Computed values

We ran DFT-r2SCAN on lacunar spinel Mo4GaS8 (No. 216) and found that its lattice constant a is 9.782 Å. When Mo4GaS8 (F-43m) is measured, a = 9.74 Å (diffraction).

We ran DFT-r2SCAN on BaPtIn5 (P4/mmm) and found that its lattice constant a is 4.844 Å and its lattice constant c is 7.849 Å.